Calculated properties

1. zinc blende SnSb: SCAN (remark: doubtful) energy relative to the P6/mmm phase 147.5 meV per atom
2. PbBi₂Te₄, free-standing 2D crystal: LAK VBM depth below vacuum 5.61 eV
3. MoSi2-type Ti₂Zn (No. 139): PET-MAD-S 1.6 (machine-learned potential) (remark: doubtful: it relaxed to a cell whose proportions differ from the given one's by over 8%) average volume per atom 16.2 A^3/atom
4. 15R-ZnS (R3m): PBE+D3 total energy with respect to the P63mc structure (form 1) -0.32 meV per atom
5. Li₂NbSe₂ (No. 115), P-4m2 order with 33% unlike pairs: GGA-PBEsol near-Fermi-level density of states (DOS, window half-width ≈ 0.4 eV) 0.767 states/eV per atom, E − E(P-4m2 order, 67% unlike pairs) 15.23 meV per atom
6. KSrCO₃F (No. 187), -0.75% uniaxial strain along [0001]: r²SCAN strain energy 0.296 meV per atom, tension-positive uniaxial stress -0.807 GPa
7. As₂S₃ (No. 12), on the lattice of As2Se3: PBE+D4 theoretical smallest valence-to-conduction band gap at the same k-point 0.777 eV [observed: unstrained As2S3 (phase not stated): smallest direct gap = 2.9 eV (single crystal, optical absorption and reflectivity)]
8. W₃MoO₁₂ (No. 75): GGA-PBE (remark: doubtful) directionally averaged hole effective mass (harmonic mean) 2.628 mₑ
9. NiZn (No. 123), on the lattice of PdZn: GGA-PBEsol avg. NN distance r_NN 2.631 Å, ⟨d_NN⟩ (Ni site, 12-fold coordination) 2.705 Å
10. WSSe (No. 187): PBE+D3(BJ) unit-cell parameter a 3.214 Å, c lattice constant 12.46 Å, D_calc 8.781 g cm⁻³, avg. NN distance r_NN 2.473 Å
11. Fe2MnNi (R-3m): vdW-DF-cx (remark: doubtful) theoretical bandgap 0.00 eV
12. Cu₂V₄O₉ (No. 165): PBE+U unit-cell parameter a 5.059 Å, c lattice constant 14.04 Å
13. RbCdF₃ (No. 221): r²SCAN theoretical bandgap 3.88 eV
14. SrBaF₄ (No. 123): PET-MAD-S 1.6 (machine-learned potential) softest optical mode frequency at q = 0 (negative if unstable) 111.0 cm-1
15. Ag₃Ga₄ (No. 38): GGA-PBEsol average volume per atom 17.2 A^3/atom
16. Ga2S2Se (P-3m1), at 2 GPa: GGA-PBE near-Fermi-level density of states (DOS, window half-width ≈ 0.2 eV) 0.439 states/eV per atom
17. Ga4SbAs3 (P-43m): GGA-PBEsol average volume per atom 24.1 A^3/atom
18. BAlAsSb (Pmm2): GGA-PBE softest optical mode frequency at q = 0 (negative if unstable) 76.23 cm-1
19. rutile NiF₂, +1.6% biaxial strain in the (001) plane: HSE theoretical bandgap 5.94 eV [observed: unstrained NiF2 (P42/mnm): band gap = 9.0 eV]
20. GeBi₄Te₇ (No. 164): HSE theoretical bandgap 0.70 eV [observed: band gap = 0.21 eV (electrical resistivity)]
21. RuFe₂Pt (No. 123): GGA-PBE magnetic moment 0.00 Bohr magnetons per atom
22. Cd2Sn2AsP3 (Cm): r²SCAN relative energy vs. C2 ordering 30.07 meV per atom
23. SnSi11 (R3): optB88-vdW (remark: doubtful: it includes the strain energy of another functional's geometry) E_f 0.07 eV/atom
24. NiO (No. 186), on the lattice of ZnO: PET-OMat-S (machine-learned potential) (remark: without LO-TO splitting) maximum zone-center phonon frequency (no LO-TO splitting) 428 cm-1 [observed: unstrained NiO (R-3m): highest zone-centre phonon = 398.6 cm⁻¹ (295 K, infrared reflectivity)]